{"formula": "YInGaAs3 (yttrium indium gallium arsenide)", "sg": "C2/m, monoclinic", "xc": "PBE", "formation energy from the elements [eV atom⁻¹]": -0.4}
{"formula": "ordered Mg0.5Zn0.5Cl2", "case": "2D form", "xc": "HSE06@PBE", "electron affinity χ [eV]": 3.0}
{"formula": "SrCaSn2O6", "sg": "Imm2", "xc": "SevenNet-l3i5+D3(BJ) (machine-learned potential)", "volume per atom [Å³/atom]": 13}
{"formula": "ordered RuGe0.25Si0.75", "sg": "R3, rhombohedral", "xc": "PET-OMat-S (machine-learned potential)", "volume per atom [Å³/atom]": 14}
{"formula": "Ti4ZnPbC2 (titanium zinc lead carbide)", "sg": "P-6m2, hexagonal", "xc": "r2SCAN", "density of states within about 0.2 eV of the Fermi energy [states/eV per atom]": 0.397}
{"formula": "YbC6 (ytterbium carbide)", "sg": "P6_3/mmc, hexagonal", "case": "-1.5% biaxial strain in the (0001) plane", "xc": "r2SCAN", "volume per atom [Å³/atom]": 10}
{"formula": "Ti3VSi2Ge2", "sg": "Pmmm, orthorhombic", "case": "-0.8% biaxial strain in the (001) plane", "xc": "r2SCAN", "volume per atom [Å³/atom]": 15}
{"formula": "Pd-Au-Sn compound PdAuSn8", "sg": "C222, orthorhombic", "xc": "PBEsol", "density of states within about 0.2 eV of the Fermi energy [states/eV per atom]": 0.386}
{"formula": "cubic perovskite cesium calcium chloride", "sg": "Pm-3m, cubic", "xc": "PET-OMat-S (machine-learned potential)", "longitudinal wave speed cL in a polycrystal [km s⁻¹]": 3.835, "speed of sound (shear waves, polycrystal) [km s⁻¹]": 2.168, "θD^el [K]": 224.5}
{"formula": "ordered Cd0.25Zn0.75Se0.5Te0.5", "sg": "Pm, monoclinic", "xc": "HSE06", "computed bandgap [eV]": 1.5}
{"formula": "Lu2GaYO6 (lutetium gallium yttrium oxide)", "sg": "P-6m2, hexagonal", "xc": "MACE-MPA-0+D3(BJ) (machine-learned potential)", "remark": "without LO-TO splitting", "highest phonon wavenumber at q = 0 (without LO–TO splitting) [cm⁻¹]": 691}
{"formula": "PbFe2ZrO6 (lead iron zirconium oxide)", "sg": "R3, rhombohedral", "case": "+2% uniaxial strain along [0001]", "xc": "PBEsol", "maximum spin magnetic moment on a single atom [Bohr magnetons]": 3.713}
{"formula": "ZrVSe2Te2", "case": "2D form", "xc": "LDA", "computed bandgap [eV]": 0.0}
{"formula": "InGaO3 (indium gallium oxide)", "sg": "R32, rhombohedral", "case": "+0.5% biaxial strain in the (0001) plane", "xc": "PBEsol", "volume per atom [Å³/atom]": 11, "experimental value": "unstrained InGaO3 (P63/mmc): volume 11.42 Å³/atom (diffraction)"}
{"formula": "BiVAs2Cl2", "sg": "Pm, monoclinic", "xc": "PBE+D3(BJ)", "formation energy from the elements [eV atom⁻¹]": -0.4}
{"formula": "Mn-Fe-Pb compound Mn3Fe3Pb2", "sg": "P-6m2, hexagonal", "xc": "PBEsol", "density of states within about 0.2 eV of the Fermi energy [states/eV per atom]": 0.765, "spin polarisation of the electronic states near the Fermi level [%]": 26.36, "maximum spin magnetic moment on a single atom [Bohr magnetons]": 1.960}
{"formula": "ordered PbS0.5Se0.5", "sg": "R-3m, rhombohedral", "case": "+1.5% biaxial strain in the (0001) plane, other dimensions held", "xc": "r2SCAN", "remark": "without LO-TO splitting", "highest phonon wavenumber at q = 0 (without LO–TO splitting) [cm⁻¹]": 183}
{"formula": "ordered ZnS0.5Se0.5", "sg": "R3m, rhombohedral", "xc": "rSCAN", "me* [m_0]": 0.17}
{"formula": "ordered GeS0.5Se1.5", "sg": "C2, monoclinic", "case": "-2.4% biaxial strain in the (001) plane", "xc": "SevenNet-0 (machine-learned potential)", "volume per atom [Å³/atom]": 28}
{"formula": "HfZr2SiO8", "sg": "Amm2, orthorhombic", "xc": "SevenNet-0 (machine-learned potential)", "lowest zone-centre optic mode frequency (negative when imaginary) [cm⁻¹]": -55.19}
{"formula": "SnSi5C6", "sg": "R3, rhombohedral", "case": "-0.8% biaxial strain in the (0001) plane", "xc": "PBE+D3(BJ)", "harmonic mean of the directional hole effective masses [m_0]": 0.651}
{"formula": "Bi3SbSeTe5", "sg": "Cm, monoclinic", "xc": "PBE+D3(BJ)+SOC", "remark": "doubtful: the gap is so narrow that the bands may be crossed or inverted", "computed bandgap [eV]": 0.0}
{"formula": "Zn3O2S", "sg": "Imm2", "case": "at 12 GPa", "xc": "LDA", "computed Eg^dir [eV]": 1.076}
{"formula": "B-phase vanadium dioxide", "xc": "LDA", "density of states within about 0.4 eV of the Fermi energy [states/eV per atom]": 0.461, "spin polarisation of the electronic states near the Fermi level [%]": 76.96, "maximum spin magnetic moment on a single atom [Bohr magnetons]": 1.116}
{"formula": "ordered MoS0.25Se1.75", "sg": "Pm, monoclinic", "case": "+2.4% uniaxial strain along [100]", "xc": "rVV10", "harmonic mean of the directional hole effective masses [m_0]": 0.835}
{"formula": "CsCl-type LaHg", "case": "+3% biaxial strain in the (001) plane", "xc": "r2SCAN+D4", "density of states within about 0.2 eV of the Fermi energy [states/eV per atom]": 1.305, "⟨vF⟩ [10⁵ m/s]": 3.489, "average in-plane stress (tensile positive) [GPa]": 1.153}
{"formula": "PdGeO2", "sg": "R-3m, rhombohedral", "case": "-2.4% biaxial strain in the (0001) plane", "xc": "r2SCAN", "density of states within about 0.2 eV of the Fermi energy [states/eV per atom]": 0.653, "⟨vF⟩ [10⁵ m/s]": 2.164}
{"formula": "ordered Sn0.5Si0.5C", "sg": "P3m1, trigonal", "case": "P3m1 order with 38% unlike pairs", "xc": "PET-OMat-S (machine-learned potential)", "bulk elastic modulus [GPa]": 157}
{"formula": "hexagonal WO3", "sg": "P6/mmm", "case": "+1% uniaxial strain along [1-100]", "xc": "PET-OMAD-S (machine-learned potential)", "volume per atom [Å³/atom]": 15, "experimental value": "unstrained WO3 (P6/mmm): volume 14.99 Å³/atom (diffraction)"}
{"formula": "NbMnP (niobium manganese phosphide)", "sg": "Pnma, orthorhombic", "xc": "PBE", "formation energy from the elements [eV atom⁻¹]": -0.8}
{"formula": "ordered AlAs0.5Sb0.5", "sg": "P-4m2, tetragonal", "case": "-2% biaxial strain in the (001) plane", "xc": "GW (G₀W₀@PBE)", "computed Eg^dir [eV]": 1.164}
{"formula": "Nb2CN", "sg": "P4/nmm, tetragonal", "xc": "LDA", "density of states within about 0.2 eV of the Fermi energy [states/eV per atom]": 0.417}